Crystal; Space group; Theory; Result; experiment
orthorhombic barium manganese oxide Ba₄Mn₃O₁₀; Cmce, #64; DFT-HSE06; sizes of the largest moments within atomic spheres (Mn) 2.58 μB; ordered moment 2.23 μB (orthorhombic, zigzag chains of face-sharing trimers, powder, for Mn, neutron diffraction)
LiSrTiF6; Cc; DFT-HSE06; sizes of the largest moments within atomic spheres (Ti) 0.72 μB; -
orthorhombic lithium chromium fluoride Li₅CrF₈; Cmmm, #65; DFT-HSE06; sizes of the largest moments within atomic spheres (Cr) 2.41 μB; -
triclinic sodium indium vanadium fluoride Na₂InVF₆; P1, #1; DFT-HSE06; sizes of the largest moments within atomic spheres (V) 1.54 μB; -
tetragonal rubidium manganese indium chloride Rb₂Mn₂InCl₇; I4/mmm, #139; DFT-HSE06; sizes of the largest moments within atomic spheres (Mn) 4.44 μB; -
monoclinic MnSn(PO₄)₂; P2₁/m, #11; DFT-HSE06; sizes of the largest moments within atomic spheres (Mn) 4.18 μB; -
tetragonal magnesium manganese indium oxide MgMnInO₄; P4₁22, #91; DFT-HSE06; sizes of the largest moments within atomic spheres (Mn) 3.38 μB; -
Na2CaMnAl2(PO4)2(OH)2F4; P-1; DFT-HSE06; sizes of the largest moments within atomic spheres (Mn) 4.31 μB; -
monoclinic sodium silver hafnium fluoride NaAg₂HfF₈; P2/m, #10; DFT-HSE06; "sizes of the largest moments within atomic spheres (Ag) 0.31 μB; sizes of the largest moments within atomic spheres (F) 0.15 μB"; -
monoclinic Cu₅(SeO₃)₄Cl₂; P2₁/c, #14; DFT-HSE06; "sizes of the largest moments within atomic spheres (Cu) 0.77 μB; sizes of the largest moments within atomic spheres (Cl) 0.11 μB; sizes of the largest moments within atomic spheres (O) 0.10 μB"; -
monoclinic CaNiSi₄O₁₀; P2, #3; DFT-HSE06; sizes of the largest moments within atomic spheres (Ni) 1.69 μB; -
cubic strontium copper zirconium oxide SrCu₃Zr₄O₁₂; Im3̄, #204; DFT-HSE06; sizes of the largest moments within atomic spheres (Cu) 0.74 μB; -